Calculated properties

When zinc-blende ZnO is calculated with DFT (LDA), the volume is 11 Å³ per atom. As measured, ZnO (P63mc) has a volume of 11.90 Å³/atom (293 K, diffraction).
We ran DFT-PBEsol on ordered Ge₀.₅Si₂.₅N₄ [R3̄m, rhombohedral] (at p = 6 GPa) and found that its volume is 8 Å³ per atom.
We ran DFT-PBEsol on MnPt5Ni6 [P4/mmm] and found that its volume is 13 Å³ per atom.
We ran WC on In₃Ga₂P₂As₃ [R3m, rhombohedral] and found that its volume is 25 Å³ per atom.
We ran PET-OMat-S (machine-learned potential) on Al₂NP [P3m1, trigonal] ((0001)-plane biaxial strain: +1%) and found that its volume is 15 Å³ per atom.
When MnFe [Pm3̄m, cubic] (+3% axial strain in the [111] direction) is calculated with MACE-MPA-0 (machine-learned potential), the volume is 11 Å³ per atom.
When CaCdZnS₃ [P3m1, trigonal] is calculated with vdW-DF-C09, the volume is 25 Å³ per atom.
We ran DFT-PBE on cristobalite-like BAsO₄ and found that its volume is 12 Å³ per atom. In the lab, it shows a volume of 11.26 Å³/atom (diffraction).
We ran PBE+U on Co₂Cr₂O₇ [Fdd2, orthorhombic] and found that its volume is 13 Å³ per atom.
When 2H-CuGaO₂ is calculated with DFT-r2SCAN, the volume is 11 Å³ per atom. In experiments on CuGaO2 (R-3m), the volume is 11.32 Å³/atom (diffraction).
When BaSrHf₂O₆ [P4/mmm, tetragonal] is calculated with PET-OMAD-S (machine-learned potential), the volume is 14 Å³ per atom.
When B₆N₅P [R3, rhombohedral] ((0001)-plane biaxial strain: -2.4%) is calculated with PET-OMat-S (machine-learned potential), the volume is 7 Å³ per atom.
When Ni [I4/mmm, tetragonal] is calculated with DFT-PBE, the volume is 11 Å³ per atom. In experiments on Ni (Fm-3m), the volume is 10.94 Å³/atom (diffraction).
When Mg₄Cu₃O₇ [R3̄m, rhombohedral] is calculated with DFT-r2SCAN, the volume is 9 Å³ per atom.
We ran SCAN on CsCl-type RhMg [Pm3̄m, cubic] and found that its volume is 15 Å³ per atom. Experiment gives it a volume of 14.88 Å³/atom (diffraction).
When TaGa₃ [I4/mmm, tetragonal] is calculated with DFT (LDA), the volume is 15 Å³ per atom. As measured, it has a volume of 16.05 Å³/atom (diffraction).